Calculated properties

When V2Te (No. 12) is calculated with DFT (PBEsol), the average DOS within approximately ±0.4 eV of the Fermi level is 0.764 states/eV per atom.

We ran GFN1-xTB (tight binding) on TaW3Se8 (No. 187) and found that its average DOS within approximately ±0.4 eV of the Fermi level is 0.328 states/eV per atom.

We ran DFT (r2SCAN) on ordered Ba0.5Ca0.5Cu4P2 (No. 12) (+1.5% biaxial strain in the (100) plane) and found that its average DOS within approximately ±0.4 eV of the Fermi level is 0.331 states/eV per atom, its E_strained − E_unstrained is 3.248 meV per atom and its average in-plane stress (tensile positive) is 2.076 GPa.

We ran DFT (PBEsol) on D8m pentatungsten trisilicide (+1.6% biaxial strain in the (110) plane, other dimensions held) and found that its average DOS within approximately ±0.4 eV of the Fermi level is 0.601 states/eV per atom, its E_strained − E_unstrained is 14.29 meV per atom and its average in-plane stress (tensile positive) is 9.563 GPa.

When CdV2O4 (No. 63) is calculated with DFT (LDA) (remark: not the ground state), the average DOS within approximately ±0.4 eV of the Fermi level is 0.547 states/eV per atom, the spin polarisation near the Fermi level is 7.85 % and the maximum local spin moment is 0.295 Bohr magnetons. As measured, CdV2O4 (I41/amd) has an ordered moment of 1.19 μB (powder, for V).

We ran SCAN+rVV10 on V6Cr2Mo3In (No. 71) and found that its average DOS within approximately ±0.4 eV of the Fermi level is 0.766 states/eV per atom.

When Mn3Pd5 (No. 10) is calculated with DFT (r2SCAN), the average DOS within approximately ±0.4 eV of the Fermi level is 0.371 states/eV per atom and the maximum local spin moment is 4.274 Bohr magnetons. Experiment gives Mn3Pd5 (orthorhombic, Cmmm) an ordered moment of 4.2 μB (powder, for Mn, one of two inequivalent Mn sites, neutron diffraction).

We ran DFT (PBEsol) on LaNi12B6 (No. 166) and found that its average DOS within approximately ±0.4 eV of the Fermi level is 0.529 states/eV per atom, its Hill shear modulus is 105.0 GPa, its polycrystalline Young's modulus (Hill) is 270.1 GPa, its single-crystal elastic constant C11 is 352.9 GPa, its single-crystal elastic constant C12 is 146.4 GPa and its single-crystal elastic constant C13 is 140.4 GPa.

When Ag5BiO5 (No. 12) (+1.6% biaxial strain in the (001) plane, other dimensions held) is calculated with DFT (PBEsol), the average DOS within approximately ±0.4 eV of the Fermi level is 0.356 states/eV per atom, the E_strained − E_unstrained is 4.317 meV per atom and the average in-plane stress (tensile positive) is 3.256 GPa.

When Ga7P2Bi4Sb (No. 160) is calculated with DFT (PBEsol), the average DOS within approximately ±0.4 eV of the Fermi level is 0.125 states/eV per atom.

When Nb8Ni3Au (No. 12) is calculated with hybrid DFT (HSE06), the average DOS within approximately ±0.4 eV of the Fermi level is 0.577 states/eV per atom.

When LaFe4Al8 (I4/mmm) (-1.5% biaxial strain in the (001) plane) is calculated with TM, the average DOS within approximately ±0.4 eV of the Fermi level is 0.569 states/eV per atom, the spin polarisation near the Fermi level is -34.79 % and the maximum local spin moment is 1.541 Bohr magnetons.

We ran SCAN+rVV10 on In3NAs2 (No. 156) and found that its average DOS within approximately ±0.4 eV of the Fermi level is 0.110 states/eV per atom.

We ran optPBE-vdW on molybdenum ditelluride (No. 11) (+3.38% shear strain between [001] and [010]) and found that its average DOS within approximately ±0.4 eV of the Fermi level is 0.366 states/eV per atom.

We ran DFT (r2SCAN) on Ta2VSnSe8 (No. 156) (-3% uniaxial strain along [11-20]) and found that its average DOS within approximately ±0.4 eV of the Fermi level is 0.408 states/eV per atom, its spin polarisation near the Fermi level is 29.71 % and its maximum local spin moment is 1.403 Bohr magnetons.

When ordered Mg2PdGa0.5Al0.5 (No. 187) is calculated with DFT (r2SCAN) (remark: doubtful: the k-mesh, or the interpolation on it, may be too coarse), the average DOS within approximately ±0.4 eV of the Fermi level is 0.272 states/eV per atom.